According to DFT-r2SCAN, FeTeSe in Pmn21 has an average volume per atom of 22.3 Å³ per atom.

At the DFT-r2SCAN level, ordered Mg3Ga0.5Al0.5 in Amm2 shows an average volume per atom of 20.6 Å³ per atom.

According to DFT-r2SCAN, Ba5Ni in Cm has an average volume per atom of 53.0 Å³ per atom.

At the r2SCAN+rVV10 level, RbTmS2 in R-3m shows an average volume per atom of 26.0 Å³ per atom. In experiments on RbTmS2 (R-3m), the volume is 26.64 Å³/atom (293 K, diffraction).

At the DFT-r2SCAN level, Mg4Pt3 in R-3m shows an average volume per atom of 17.4 Å³ per atom.

According to r2SCAN+rVV10, Cs3ICl2 in P-3m1 has an average volume per atom of 45.9 Å³ per atom.

According to DFT-r2SCAN, Y3Au in Cmcm has an average volume per atom of 28.9 Å³ per atom.

According to DFT-r2SCAN, CsBaAu3H6 in R3 has an average volume per atom of 23.0 Å³ per atom.

At the DFT-r2SCAN level, ScTaAl2 in P4/mmm shows an average volume per atom of 17.7 Å³ per atom.

According to DFT-r2SCAN, Sr2Au2Ga in C2/m has an average volume per atom of 26.4 Å³ per atom.

According to r2SCAN+rVV10, BaAuSn2As in Cmcm has an average volume per atom of 28.4 Å³ per atom.

At the r2SCAN+U level, Mn3O5F in C2/m shows an average volume per atom of 9.8 Å³ per atom.

At the DFT-r2SCAN level, PuGeF6 in Fm-3m shows an average volume per atom of 20.9 Å³ per atom.

At the r2SCAN+rVV10 level, KTl2AcBr6 in P21/c shows an average volume per atom of 37.0 Å³ per atom.

According to DFT-r2SCAN, La2NiZn in P21/m has an average volume per atom of 25.4 Å³ per atom.

According to DFT-r2SCAN, Ho5Os4Ge10 in P4/mbm has an average volume per atom of 19.0 Å³ per atom.